DFT results

PET-MAD-S 1.6 (machine-learned potential) gives ScIn$_{3}$N$_{4}$ in Pm$\bar{3}$m, no. 221 (uniaxial strain ε = -2.4% along [111]) an atomic volume of 12 Å3/atom. PET-OMAD-S (machine-learned potential) gives In2AlAs3 in P3m1 an atomic volume of 26 Å3/atom. PBE predicts that tetragonal molybdenum digermanide has an atomic volume of 15 Å3/atom. As measured, MoGe2 (Pnma) has a volume of 15.65 Å³/atom (diffraction). EAM (force field) gives CoPd$_{2}$Ni$_{3}$ in Amm2, no. 38 (-2.4% biaxial strain parallel to (001)) an atomic volume of 12 Å3/atom. SevenNet-0 (machine-learned potential) gives RuMo$_{4}$ in I4/mmm, no. 139 (at a pressure of 4.5 GPa) (remark: doubtful: it relaxed to a cell whose proportions differ from the given one's by over 8%) an atomic volume of 15 Å3/atom. SevenNet-0 (machine-learned potential) predicts that ScSn$_{2}$BiO$_{6}$ in Amm2, no. 38 has an atomic volume of 16 Å3/atom. vdW-DF-cx gives LiTaS$_{3}$ in R3c, no. 161 an atomic volume of 19 Å3/atom. MACE-MPA-0 (machine-learned potential) gives TiHfCN in R3m, no. 160 an atomic volume of 11 Å3/atom. r²SCAN predicts that Pd$_{3}$Al in Pm$\bar{3}$m, no. 221 has an atomic volume of 15 Å3/atom. PBEsol gives ScBiRu$_{2}$O$_{6}$ in P4/mmm, no. 123 an atomic volume of 12 Å3/atom. SevenNet-0+D3(BJ) (machine-learned potential) predicts that KScSn2O6 in Amm2 has an atomic volume of 13 Å3/atom. PBEsol gives HgZnSe2 in P3m1 (+0.8% biaxial strain in the (10-10) plane) an atomic volume of 26 Å3/atom. PET-OMat-S (machine-learned potential) gives Fe$_{2}$PtNi$_{5}$ in Pmmm, no. 47 (-1.2% biaxial strain parallel to (100)) an atomic volume of 12 Å3/atom. PET-OMAD-S (machine-learned potential) gives SnGe in I$\bar{4}$m2, no. 119 an atomic volume of 23 Å3/atom. GFN1-xTB (tight binding) predicts that nantokite (copper monochloride) has an atomic volume of 21 Å3/atom. In the lab, it shows a volume of 19.90 Å³/atom (diffraction). PBE+D3(BJ) predicts that wurtzite GaN in P63mc has an atomic volume of 12 Å3/atom. Measurements on it find a volume of 11.52 Å³/atom (diffraction). PET-OMAD-S (machine-learned potential) gives CuAlAsBr in I2$_{1}$2$_{1}$2$_{1}$, no. 24 (-1.6% biaxial strain parallel to (001)) an atomic volume of 23 Å3/atom. MACE-MPA-0 (machine-learned potential) predicts that hexagonal cadmium(II) telluride in P6$_{3}$mc, no. 186 has an atomic volume of 37 Å3/atom. When CdTe (F-43m) is measured, the volume is 34.01 Å³/atom (diffraction). PET-OMAD-S (machine-learned potential) gives aluminum(III) oxide (Al$_{2}$O$_{3}$) in R3m, no. 160 an atomic volume of 9 Å3/atom. Measurements on Al2O3 (R-3c) find a volume of 8.47 Å³/atom (diffraction). LDA gives CuMgS2 in P-4m2 an atomic volume of 19 Å3/atom. vdW-DF-cx predicts that YRu$_{3}$Si$_{2}$ in P6/mmm, no. 191 has an atomic volume of 16 Å3/atom. PBE+U predicts that Eu$_{3}$Ir$_{4}$Ge$_{16}$ in I4/mmm, no. 139 has an atomic volume of 21 Å3/atom. EAM (force field) predicts that WMo$_{5}$ in C2/m, no. 12 (+1% biaxial strain parallel to (100)) has an atomic volume of 16 Å3/atom. MACE-MPA-0 (machine-learned potential) gives Ta$_{4}$Ti$_{2}$N$_{3}$ in C2/m, no. 12 an atomic volume of 13 Å3/atom.